First-principles data

* zinc-blende SiGe (F-43m), (110) surface, 3.9 Å film, hydrogen-capped: PW91 electron affinity 2.88 eV
* Co1 Fe2 Ni1(110) surface (P4/mmm, No. 123), 6.1 Å thick: PBEsol net moment 2.04 μB per atom
* fcc silver(001) surface, 6.1 Å thick: PBEsol density of states within about 0.2 eV of the Fermi level 0.343 states/eV per atom
* Al1 Ga1 N3 Sc1(110) surface (I4mm, No. 107), 8.6 Å thick: PBEsol surface energy 1.04 J/m²
* Cd2 Ga3 In1 O8 (R-3m, No. 166), neutral indium self-interstitial, simulation box of 28 atoms: PBE largest shift of a host atom 1.846 Å
* TiO2-II (Pbcn), (001) surface, 9.8 Å film: HSE06 calculated band gap 4.02 eV [measured: TiO2 (Pbcn): band gap = 3.18 eV (powder, nanostructure, valence-loss EELS and UV-VIS diffuse reflectance)]
* BN, sheet: MACE-MPA-0+D3(BJ) (machine-learned potential) mean in-plane Young's modulus of the sheet 174.6 N/m
* ordered Mg0.75Zn0.25O (Pm-3m, No. 221): mBJ calculated widest gap near the Fermi level 4.043 eV, calculated gap between filled and empty levels 4.043 eV
* ordered Zr0.5Ti0.5N (P-6m2, No. 187): PBEsol volume 10.6 Å³ per atom
* Ga4TeSe3 (P3m1), Cl substituting for Se (site 2 of 3), 1 in 12: PBE+D3(BJ) (remark: doubtful) net spin moment of the cell 0.111 μB, largest spin moment on one atom 0.009 μB
* InGaZnO4 (R3m), Hg substituting for Ga, 1 in 4: PBEsol calculated widest gap near the Fermi level 0.329 eV, calculated gap between filled and empty levels 0.000 eV [measured: undoped InGaZnO4 (R-3m): band gap = 3.5 eV (single crystal)]
* B27 iron monoboride(001) surface, 4.0 Å thick: PBE surface energy 2.65 J/m²
* Na5Li3HfO6 (R3): r2SCAN (remark: doubtful: it includes the strain energy of another functional's geometry) energy of mixing from Li8HfO6 and Na8HfO6 in the R-3 structure 6.130 meV/atom
* ordered Mg0.6Zn0.4O(010) surface (Immm, No. 71), 4.3 Å thick: rigid-ion Morse (force field) surface energy 1.05 J/m²
* Co1 Mn2 Ni1 Sb2 (R3m, No. 160), lead incorporated on the antimony sublattice (next to 3 Co and 1 Ni), 1 of 8 replaced: PBEsol substitution energy 1.47 eV
* S4 Sn1 V1 (P2/m, No. 10), freestanding sheet, 1-layer slab: vdW-DF-cx density of states within about 0.2 eV of the Fermi level 0.431 states/eV per atom, spin polarisation near the Fermi level 55.57 %, largest spin moment on one atom 0.764 μB